First-principles data

When an Al_Si center (next to 3 Fe and 6 Ti) in TiFeSi (space group P-62m, no. 189) (1 in 9) is calculated with PBEsol, the total magnetic moment per cell is 5.889 Bohr magnetons and the maximum site-projected spin moment is 0.926 Bohr magnetons. When a Sc5RuAu4(110) slab (space group P4/mmm, no. 123) (9.3 Å film) is calculated with PBEsol, the vacuum work function is 3.76 eV. We ran r²SCAN on an Y5NiSe4(110) slab (space group I4/m, no. 87) (12.6 Å film) and found that its electronic density of states near the Fermi level (within about 0.2 eV) is 0.722 states/eV per atom. We ran r²SCAN on an isolated sheet of Pd5SnTe2 and found that its cell parameter a is 4.054 Å and its thickness d from the bottommost to the topmost atom is 7.291 Å. When the (11-20) surface of SrCa2N2 (space group P-3m1) (9.8 Å film) is calculated with HSE06, the CBM depth below vacuum is 1.85 eV. When SrY2Ni4Ga2 (space group C2/m, no. 12) is calculated with PBEsol, the Debye temperature ΘD from the average sound velocity is 294.8 K. When SrNi3Ge2 (space group P63/mmc) is calculated with HSE06, the electronic density of states near the Fermi level (within about 0.4 eV) is 0.375 states/eV per atom. We ran PBEsol on Zr2Zn3 (space group Fdd2, no. 43) and found that its K0 is 116 GPa. We ran HSE12s on a ZrCoC(10-10) slab (space group P-62m, no. 189) (15.4 Å film) and found that its total magnetic moment per atom is 0.48 μ_B/atom. When a Vac_V^0 center (next to 5 Al, 4 Co and 5 V) in V2CoAl (space group I4/mmm, no. 139) (32-atom cell) is calculated with r²SCAN (remark: doubtful), the total magnetic moment per cell is 8.755 Bohr magnetons. We ran PBEsol on K4AuBr2Cl (space group P2/m, no. 10) (remark: doubtful) and found that its hole effective mass (harmonic mean over directions) is 1.786 m_e. When NbVO5 (space group P4/nmm) is calculated with HSE06, the cell parameter a is 6.745 Å, the unit-cell parameter c is 4.122 Å, the crystallographic density Dx is 3.964 g/cm^3, the mean nearest-neighbor separation is 1.710 Å and the shortest interatomic distance d_min is 1.696 Å. We ran LDA on Fe5Co4Ni (space group P4/m) and found that its total magnetic moment per atom is 2.06 μ_B/atom. In experiments on Fe5Co4Ni (alloy, Im-3m), the saturation moment per atom is 2.126 μB (300 K, VSM saturation at room temperature). We ran HSE06 on a Te_Sb center in Ga3PAsSb (space group P2_1, no. 4) (1 in 8) (remark: doubtful) and found that its substitution energy E_sub is 0.62 eV. When a Cu_Ti^0 center in Ti2Cu3Al3 (space group Pmmm, no. 47) (32-atom cell) is calculated with PBEsol, the electronic density of states near the Fermi level (within about 0.4 eV) is 0.670 states/eV per atom. We ran r²SCAN on a Pt_Al center in rhombohedral BiAlO3 (1 in 8) and found that its cell parameter a is 5.437 Å, its unit-cell parameter c is 13.43 Å, its average bond length at the dopant site (6 nearest neighbors) is 2.097 Å and its relative variation of the volume per atom is 2.984 %. We ran HSE12 on orthorhombic MoO3 and found that its calculated widest gap in the density of states around EF is 3.706 eV and its calculated energy gap between occupied and unoccupied states is 3.706 eV. Experiment gives MoO3 (Pnma) a band gap of 3.0 eV (orthorhombic layered). We ran HSE06 on a Mn_Cu center in NaCuZrS3 (space group Cmcm, no. 63) (1 in 6) and found that its calculated widest gap in the density of states around EF is 1.146 eV, its calculated energy gap between occupied and unoccupied states is 0.000 eV, its total magnetic moment per cell is 4 Bohr magnetons and its maximum site-projected spin moment is 4.184 Bohr magnetons. In the lab, undoped NaCuZrS3 (Cmcm) shows a band gap of 1.4 eV (powder, diffuse reflectance). We ran r²SCAN+D3(BJ) on an isolated sheet of Sr2SeBr2 (space group R-3m, no. 166) (1 layer) and found that its CBM depth below vacuum is 3.07 eV. When the (100) surface of PuOF (space group P4/nmm) (5.9 Å film) is calculated with PBEsol (remark: doubtful), the vacuum work function is 2.37 eV. When a Re_Ge center in A15 Mo3Ge (space group Pm-3n, no. 223) (1 in 8) is calculated with r²SCAN, the substitution energy E_sub is 1.32 eV. We ran BEEF-vdW on a H_i^0 center in MnFeAl12 (space group Amm2, no. 38) (28-atom cell, from the pure elements) (remark: doubtful: it includes the strain energy of another functional's geometry) and found that its E_form is 0.62 eV. When AgInSO (space group P2/m, no. 10) is calculated with SevenNet-l3i5 (machine-learned potential) (remark: doubtful: the cell and its end members may not have kept one structure), the mixing energy relative to AgInO2 and AgInS2 in the R-3m structure is 96.10 meV per atom. We ran PBEsol on an Al_i^0 center in Ir2Al3 (space group P-3m1, no. 164) (45-atom cell) and found that its electronic density of states near the Fermi level (within about 0.4 eV) is 0.466 states/eV per atom.